Simulation summary

Calculations on rock-salt TiC (space group Fm3̄m) (+1% axial strain along [110] at fixed cross-section) with GFN1-xTB (tight binding) yield an energy difference ΔE with respect to the unstrained lattice of 1.470 meV atom⁻¹ and a tension-positive uniaxial stress of 4.413 GPa.

Calculations on AlInPSb (space group P3m1) with HSE yield an effective mass of electrons of 0.11 m_0.

Calculations on B11 AuTi ([001] axis strained uniaxially by +0.8%) with r²SCAN yield a mean atomic volume of 16.9 A^3/atom. Experimentally, unstrained AuTi (Pm-3m) has a volume of 17.23 Å³/atom (diffraction).

With GGA-PBEsol, we obtain for Sn₂Mn₃ (space group Pnma) ([100], [010] shear strain component = +3.6%) an average nearest-neighbor distance ⟨d_NN⟩ of 2.558 Å, a minimum distance from Sn to its nearest neighbors of 2.579 Å and a maximum distance from Sn to its first-shell neighbors of 3.163 Å.